Simulation summary

formula & space group & system & method & remark & result & experiment \\
\hline
Zn₂SnO₃ & P3m1, No. 156 & - & MACE-MPA-0 (machine-learned potential) & - & formation energy -1.36 eV per atom & - \\
gallium antimonide & - & keeping the GaBi lattice & PET-OMAD-S (machine-learned potential) & without LO-TO splitting & highest optical phonon frequency at Γ 187 1/cm & GaSb (F-43m): highest zone-centre phonon = 226 cm⁻¹ (by Raman scattering, on a bulk sample) \\
IrCs₂Cl₃I₃ & R3m, No. 160 & - & DFT (PBEsol) & doubtful: the smearing may have much effect on the result & spin polarization around the Fermi energy -70.21 %; maximum atom-resolved spin moment 0.581 μB & - \\
TaAsO₅ & Pnma, No. 62 & - & DFT (PBE) & - & V/N 16.3 Å^3/atom & - \\